DFT results

Cd3S2Se in P6_3mc by PET-MAD-S 1.6 (machine-learned potential) → atomic volume 26.4 Å^3/atom
Be2Zn2TeSe3 in Pm, -1% biaxial strain in the (100) plane by HSE12 → calculated smallest direct gap 2.646 eV, E(ε) − E(0) 1.989 meV/atom, average in-plane stress (tensile positive) -1.524 GPa
Au2ZnGeS4 in I-42m by r²SCAN50 → calculated smallest direct gap 3.403 eV
Hf2WAu in P4/mmm by vdW-DF3-opt2 → E_form -0.31 eV/atom
Cs2Sb2STe2Se in P1 by HSE06 → calculated electronic band gap 2.02 eV
ZnCuSi in F-43m by SevenNet-l3i5 (machine-learned potential) → bulk modulus B_0 87 GPa
KPN2 in Fd-3m by rVV10 (remark: doubtful) → direction-averaged hole mass m_h (harmonic mean) 0.749 m_e
CrCuTe4 in P2/m, under biaxial strain of +3% in the (100) plane, other dimensions fixed by r²SCAN+rVV10 → density of states within about 0.2 eV of the Fermi energy 0.293 states/eV per atom, spin polarization around the Fermi energy -13.01 %, largest atomic spin magnetic moment 3.237 μB, E(ε) − E(0) 14.42 meV/atom, average in-plane stress (tensile positive) 2.802 GPa
CaAsO2Cl in P2_1/m by PBEsol → calculated smallest direct gap 4.097 eV
In3SbP3As in Amm2 by PBEsol → E_form -0.03 eV/atom
tetragonal ZnP2 by r²SCAN → calculated electronic band gap 1.64 eV [expt.: band gap 2.21 eV (optical spectra)]
FeRh3Ga2 in P4/mmm by HSE06 → atomic volume 13.5 Å^3/atom
α-CF4 in C2/c, at 2 GPa by HSE06+D3 → calculated smallest direct gap 12.36 eV
MgHgZn3S5 in R3m by PBEsol → lowest Γ-point phonon frequency excluding acoustic modes (imaginary reported as negative) 27.10 cm⁻¹
LaIr2Zn2B in P4/mmm by HSE12s → calculated electronic band gap 0.00 eV
AlSCl in P3m1, +1.5% strain along the [1-100] axis, no transverse cell relaxation by LDA (remark: without LO-TO splitting) → top zone-centre optical mode 574 cm⁻¹
B3N2P in I-4m2, -1.5% biaxial strain in the (110) plane by GFN1-xTB (tight binding) → E(ε) − E(0) 6.560 meV/atom, average in-plane stress (tensile positive) -9.159 GPa
BaMgAg2In in I-4m2 by PBEsol → bulk modulus B_0 47 GPa
Cs3InP2 in Ibam by MACE-MPA-0 (machine-learned potential) → G_Hill 6.92 GPa, Young's modulus (Voigt–Reuss–Hill average) 17.79 GPa, Poisson's ratio (Hill) 0.286, longitudinal sound speed in the polycrystalline material 2.375 km/s, transverse wave speed c_T in a polycrystalline solid 1.301 km/s, Debye temperature from elastic wave velocities 127.4 K
MoTaAlC in P6_3mc by r²SCAN → atomic volume 13.8 Å^3/atom
CaPtWO6 in P312 by MN15-L (remark: doubtful) → average electron effective mass 3.77 m_e
Ni2Au in I4/mmm by PBEsol → longitudinal sound speed in the polycrystalline material 4.502 km/s, transverse wave speed c_T in a polycrystalline solid 2.068 km/s, Debye temperature from elastic wave velocities 297.8 K
AuNiSb in F-43m by MACE-MPA-0 (machine-learned potential) → E_form -0.10 eV/atom
MnGaGe in P4/nmm, +2.25% [110]/[001] shear strain by r²SCAN (remark: without LO-TO splitting) → top zone-centre optical mode 257 cm⁻¹